First-principles data

We ran PET-OMat-S (machine-learned potential) on Ni₂MnFe in P4/mmm (remark: without LO-TO splitting) and found that its top zone-centre optical mode is 269 cm⁻¹.
We ran PBEsol on the (101̄0) wurtzite CdS surface in P6₃mc (14.6 Å thick layer) and found that its VBM depth below vacuum is 6.0 eV. Experiment gives CdS (P63mc) an ionisation energy of 7.26 eV (photoemission).
We ran LDA on Ge₂CSi₃N₈ in Pm and found that its CBM effective mass is 0.60 m_0.
When the (010) ordered Sn₀.₅Si₀.₅O₂ surface in Cmmm (9.7 Å thick layer) is calculated with PBEsol, the VBM depth below vacuum is 7.0 eV.
We ran MACE-MPA-0 (machine-learned potential) on the (001) surface of CoAl2 in P2/m (19.0 Å film) and found that its specific surface energy is 1.6 J/m2.
When Mo on the Ta site (MoTa) (site 1 of 3) in Ta₃NbN₄O₄ in Cm (substitution level 1/12) is calculated with PBEsol+U, the cell spin magnetic moment is 1 μB and the largest on-site spin moment is 0.662 μB.
We ran r2SCAN on P substituting for Sn in SnSi3C4 in P-43m (1 in 4) (remark: doubtful: it includes the strain energy of another functional's geometry) and found that its substitutional energy is -1.3 eV.
When the (010) surface of SnGeO4 in P21212 (10.2 Å film) is calculated with HSE06@PBE, the calculated band-gap energy is 2.9 eV.
When BaCa₃Zr₄O₁₂ in P4̄2m is calculated with PBEsol (remark: doubtful: the cell and its end members may not have kept one structure), the ΔE_mix vs. I4/mcm BaZrO₃ and I4/mcm CaZrO₃ is 14.25 meV atom⁻¹.
When a neutral O vacancy (VO) (site 3 of 3) in In₄O₃Te₃ in P1 (30-site supercell) is calculated with PBEsol (remark: doubtful: it relaxed to a cell whose proportions differ from the given one's by over 8%), the electronic DOS in a window of about ±0.4 eV centered on the Fermi energy is 0.227 states/eV per atom.
We ran PBE on the (010) Ga₆PAs₅ surface in Cm (18.2 Å thick layer) and found that its specific surface energy is 0.6 J/m2.
We ran vdW-DF-cx on an atomically thin sheet of BiSbS₃ in Cm (layer count 1) (remark: doubtful) and found that its VBM depth below vacuum is 6.1 eV.